Calculated properties

Formula	Symmetry	Method	V/N [Å3/atom]	observed
Cs2In2(Te4O10)(TeO3)2	P-1, #2	LDA	17.0	volume = 17.95 Å³/atom (298 K, diffraction)
C40 vanadium disilicide	-	optB86b-vdW	12.7	volume = 12.82 Å³/atom (diffraction)